DFT results

monoclinic Ti4AlSi4Ge3 (C2)
functional: DFT (PBEsol)
average DOS within approximately ±0.4 eV of the Fermi level: 0.442 states/eV per atom
alloy formation enthalpy from the Fdd2 parent compounds TiSiGe and TiAlSi: -10.19 meV/atom

rhombohedral RuCu4Al10 (R-3m)
functional: MACE-MPA-0 (machine-learned potential)
incompressibility: 100 GPa

Bi4TeS5, sheet
functional: DFT (PBEsol)
E_mix (reference: Bi2Te3 and Bi2S3 sheets of the same type): 54.87 meV/atom

FeGa2S4 (P-3m1), sheet, 2 layers
functional: DFT-LDA
average DOS within approximately ±0.2 eV of the Fermi level: 0.590 states/eV per atom
spin polarization ratio near the Fermi energy: -46.97 %
max. atomic spin moment m_s: 3.159 Bohr magnetons

monoclinic SnGe2SeTe2 (Cm), (010) facet, 4.2 Å thick layer
functional: MACE-MPA-0 (machine-learned potential)
γ_surf: 0.14 J m⁻²

orthorhombic ordered Hf0.25Ti0.25Zr0.5O2 (Fmm2), niobium replacing zirconium, 1 out of 4
functional: DFT (PBE)
remark: doubtful
max. atomic spin moment m_s: 0.559 Bohr magnetons

monoclinic ordered Hf0.4Zr0.6N (C2/m), (100) facet, 18.5 Å thick layer
functional: DFT (PBEsol)
computed band-gap energy: 0.00 eV

monoclinic ordered NiGe0.5Si0.5 (P2_1/m), (001) facet, 5.7 Å thick layer
functional: DFT (PBE)
average DOS within approximately ±0.2 eV of the Fermi level: 0.560 states/eV per atom

rhombohedral GaBNP (R3m), (11-20) facet, 9.6 Å thick layer
functional: DFT (PBE)
VBM depth below vacuum: 5.08 eV

hexagonal MoPI (P6_3mc), nanosheet, layer count 1
functional: rev-vdW-DF2
remark: doubtful
workfunction: 3.60 eV

NbSiC2 (P63mc), neutral Si vacancy, 32-atom cell
functional: DFT (PBE)
average DOS within approximately ±0.4 eV of the Fermi level: 0.383 states/eV per atom

rhombohedral ordered Zr0.8Ti0.2N (R-3m)
functional: DFT-LDA
remark: doubtful: it includes the strain energy of another functional's geometry
enthalpy of formation: -2.15 eV/atom

WMo2, (010)-cut slab, t_film ≈ 9 Å, surface ∥ parent {110}_cubic, outermost Mo → Re
functional: r2SCAN meta-GGA
workfunction: 4.93 eV

C40 chromium disilicide, (0001) facet, 8.4 Å thick layer
functional: SevenNet-0 (machine-learned potential)
γ_surf: 1.51 J m⁻²

gamma-aluminum trihydride
functional: MACE-MPA-0 (machine-learned potential)
volume: 9.9 Å³ per atom
observed: volume = 9.52 Å³/atom (293 K, diffraction)

MoSeTe (Pmn21), As substituting for Te (site 1 of 2), 25% As
functional: r²SCAN+D3(BJ)
lattice parameter a: 3.367 Å
lattice parameter b: 6.166 Å
length of lattice vector c: 12.78 Å
⟨d⟩ from the doped site to its 3 NNs: 2.525 Å
change in cell volume per atom: -5.229 %